DFT results

Formula  Symmetry  Functional  Cell length a [Å]  c-axis lattice parameter [Å]  Crystallographic density Dx [g/cm3]  Average nearest-neighbor distance ⟨dNN⟩ [Å]  Shortest Zn–neighbor distance in the first coordination shell [Å]  Longest Zn bond length in the first coordination shell [Å]  observed
Zn2SrP2  No. 164  PBEsol  4.048  7.020  4.672  2.551  2.432  2.497  a = 4.1 Å (powder, Guinier X-ray diffraction)